DFT results

Task: estimate the DFT-PBEsol result for NaBi3 (space group Pm-3m).
Answer: volume 29 A^3/atom

Q: What does DFT (r2SCAN) give for ordered LiTa0.5Nb0.5O3 (space group #146)?
A: The volume is 11 A^3/atom.

Q: What does revPBE+D3(BJ) give for ordered Cd0.25Zn0.75O (space group #6)?
A: The volume is 13 A^3/atom.

Task: estimate the DFT-PBE result for As3GaIn2 (space group #44).
Answer: volume 28 A^3/atom

Q: What does DFT-PBEsol give for LiTi (space group #129)?
A: The volume is 18 A^3/atom.

Q: What does DFT-PBEsol give for AlB3In2N6 (space group #157)?
A: The volume is 10 A^3/atom.

Q: What does PBE+D3(BJ) give for Mo2Se6W (space group #8)?
A: The volume is 20 A^3/atom.

Q: What does SevenNet-0 (machine-learned potential) give for In2BiGaO6 (space group R3)?
A: The volume is 13 A^3/atom.

Q: What does PET-OMAD-S (machine-learned potential) give for Ni3Pd2PtSi3 (space group #38)?
A: The volume is 12 A^3/atom.

Task: estimate the PBE+D3(BJ) result for SbScSeTe2 (space group #160).
Answer: volume 28 A^3/atom

Q: What does MACE-MPA-0 (machine-learned potential) give for NiCu2 (space group C2/m)?
A: The volume is 12 A^3/atom.

Task: estimate the DFT (LDA) result for ordered Si0.125Ge0.875 (space group #146).
Answer: volume 19 A^3/atom

As measured, ThGeO4 (I41/amd) has a volume of 14.24 Å³/atom (diffraction).
Task: estimate the revTPSS result for zircon-type thorium germanate.
Answer: volume 14 A^3/atom

Q: What does DFT (LDA) give for AsBiS2Sb2Te4 (space group #8)?
A: The volume is 28 A^3/atom.

Task: estimate the DFT-PBEsol result for Mo5W (space group #123).
Answer: volume 15 A^3/atom

Q: What does PET-OMat-S+D3(BJ) (machine-learned potential) give for AsGa3Sb2 (space group #119)?
A: The volume is 27 A^3/atom.

Task: estimate the PET-OMat-S (machine-learned potential) result for VMnN (space group I41md).
Answer: volume 11 A^3/atom

Task: estimate the MACE-MPA-0 (machine-learned potential) result for ordered Hf0.5Zr0.25Ti0.25O2 (space group #1).
Answer: volume 12 A^3/atom

Task: estimate the PBE+D3(BJ) result for Mo2NbS6 (space group #8).
Answer: volume 17 A^3/atom

Q: What does PET-OMAD-S (machine-learned potential) give for WMoN2 (space group P3m1)?
A: The volume is 11 A^3/atom.

Task: estimate the EAM (force field) result for ordered Zr0.5Ti0.5 (space group #12).
Answer: volume 20 A^3/atom

Task: estimate the DFT-PBE result for PdSeTe (space group #12).
Answer: volume 23 A^3/atom

Q: What does DFT-PBEsol give for chromium tantalate (space group #31)?
A: The volume is 12 A^3/atom.

Q: What does DFT-PBEsol give for Co2FeNi3 (space group #99)?
A: The volume is 11 A^3/atom.

Task: estimate the DFT (r2SCAN) result for Al2Ga3InP6 (space group #1).
Answer: volume 21 A^3/atom

Task: estimate the PET-OMat-S (machine-learned potential) result for AsK4PZn (space group #160).
Answer: volume 36 A^3/atom

Q: What does DFT-PBE give for Nb3Co8Al (space group C2/m)?
A: The volume is 12 A^3/atom.

In the lab, FeGe (P213) shows a volume of 12.89 Å³/atom (diffraction).
Q: What does DFT-PBE give for hexagonal iron germanide (space group #191)?
A: The volume is 14 A^3/atom.

Q: What does MACE-MPA-0 (machine-learned potential) give for NiCu4Al5 (space group Cm)?
A: The volume is 14 A^3/atom.

Task: estimate the DFT-PBE result for CdIn4As4S (space group R3m).
Answer: volume 29 A^3/atom

Task: estimate the PET-OMat-S (machine-learned potential) result for AlMo2N4W (space group #8).
Answer: volume 12 A^3/atom

Q: What does DFT-PBE give for C2TiV (space group #166)?
A: The volume is 10 A^3/atom.